CaBe2CS [P3m1], P_S center, under +1.2% of biaxial strain in the (0001) plane (on the ordered crystal's own axes), 1 in 6 by DFT (PBE) → a 3.473 Å, lattice constant c 6.334 Å, average bond length at the dopant site (4 nearest neighbors) 2.190 Å, atomic volume change ΔΩ/Ω0 0.112 %
NbWTe2S2, nanosheet by DFT (PBE) (remark: doubtful) → average DOS within approximately ±0.4 eV of the Fermi level 0.498 states/eV per atom
MgCdHgTe3 [Imm2] by DFT (PBEsol) → electron band mass 0.06 m_e
fergusonite YNbO4(110) slab [C2/c], 9.5 Å film by HSE06@PBE → electron affinity 1.11 eV
antifluorite Mg2Si(111) slab, 18.3 Å film by HSE06@PBE → electron affinity 2.67 eV
karrooite (MgTi2O5) [Cmcm], (001) surface, 5.1 Å film by vdW-DF2 → ionisation energy 6.12 eV
TiSiC2 [P3m1], neutral V_C center (next to 1 Si and 3 Ti), 36-atom cell by DFT-LDA (remark: doubtful) → total spin moment per cell 0.335 μB, highest spin moment of any atom 0.045 μB
Ta2Pt2S5ClSe2 [Cm], close pair by optB88-vdW (remark: doubtful: the cells may differ in a second way, such as a distortion that only some of them made, so their differences needn't come from the stated change) → average DOS within approximately ±0.4 eV of the Fermi level 0.419 states/eV per atom
AlIn3Sb3N [R3m] by r2SCAN meta-GGA → mean atomic volume 27.5 Å³/atom
CsKSe [F-43m], (110) surface, 14.2 Å film by DFT (PBEsol) → average nearest-neighbor distance 3.370 Å, slab thickness between the outermost nuclei 11.96 Å, shortest interatomic distance d_min 3.228 Å
β-TaNO [P21/c], (010) surface, 10.1 Å film by BLYP → ionisation energy 2.82 eV
InAlGa2O6 [R3] by DFT (PBEsol) → bulk modulus B 205 GPa
InGa2Sb3(100) slab [Imm2], 4.4 Å film by DFT (PBEsol) → ionisation energy 4.82 eV
Sn2SeS [P4/mmm] by DFT (PBE) (remark: doubtful: it includes the strain energy of another functional's geometry) → enthalpy of mixing ΔH_mix from the Fm-3m end members SnSe and SnS 13.71 meV/atom
Sn3Ge5S4Se4 [Pm], nanosheet, 2 layers by r2SCAN+rVV10 (remark: doubtful) → electron affinity 4.36 eV
CuAu-ordered GaP0.5As0.5, S_P center, 1 in 8 by PBE+D3 → energy of substitution 0.36 eV
Sn3SeTe2(010) slab [C2/m], 6.6 Å film by r2SCAN meta-GGA → surface formation energy 0.46 J/m2
ScTaGaAl [Pmm2], (110) surface, 7.1 Å film by DFT (PBE) (remark: doubtful: the k-mesh, or the interpolation on it, may be too coarse) → average DOS within approximately ±0.2 eV of the Fermi level 0.927 states/eV per atom
BN [P-6m2], nanosheet, 1 layer by DFT-LDA → harmonic mean of the directional hole effective masses 0.626 m_e
rutile GeO2(100) slab [P42/mnm], 4.4 Å film by DFT-LDA → computed minimum vertical band gap 2.715 eV [measured: bulk GeO2 (rutile, P42/mnm): band gap 4.68 eV (10 K, optical absorption)]
MgNiO2(11-20) slab [R-3m], 4.5 Å film by DFT-LDA (remark: doubtful: it includes the strain energy of another functional's geometry) → surface formation energy 2.15 J/m2
LiAlS2 [P3m1], (11-20) surface, 7.5 Å film by HSE03 → electron affinity 3.22 eV
Ba4MgZnAs4 [I222], Cs_Ba center, 12.5% Cs by DFT (PBE) → a 6.646 Å, unit-cell edge length b 7.131 Å, lattice constant c 13.75 Å, average bond length at the dopant site (8 nearest neighbors) 3.602 Å, atomic volume change ΔΩ/Ω0 1.621 %
Zr4S2Se3Te3 [P3m1], neutral V_Se center (site 3 of 3), 48-atom cell by rVV10 (remark: doubtful) → total spin moment per cell 0.231 μB, highest spin moment of any atom 0.017 μB
ScGa2AlO6 [R3] by DFT (PBEsol) → formation enthalpy -2.64 eV per atom
YSc3AlN5 [Cm] by DFT (PBEsol) → mean atomic volume 11.4 Å³/atom
ordered Mg2.5Zn0.5Al [Amm2] by DFT (PBE) (remark: doubtful) → enthalpy of mixing ΔH_mix from the Amm2 end members Mg5Al3 and Mg5Zn3 8.464 meV/atom
GaAl2P3(010) slab [Cc], 11.7 Å film by PBE+D3(BJ) → computed VBM–CBM gap 1.23 eV
Ge2PbC3 [P3m1], neutral Cu_i center, 24-atom cell by DFT-LDA → average DOS within approximately ±0.4 eV of the Fermi level 0.226 states/eV per atom
Sr2NI [R-3m], (11-20) surface, 7.9 Å film by HSE06 hybrid DFT → ionisation energy 3.27 eV
InN(11-20) slab, 9.0 Å film by HSE06 hybrid DFT → computed minimum vertical band gap 1.150 eV [measured: bulk InN (P63mc): band gap 0.7 eV (approximate)]
rhombohedral Sb2Se3, nanosheet, 2 layers by r2SCAN+rVV10 → computed VBM–CBM gap 0.48 eV [measured: bulk Sb2Se3 (Pnma): band gap 1.16 eV (indirect, optical absorption threshold)]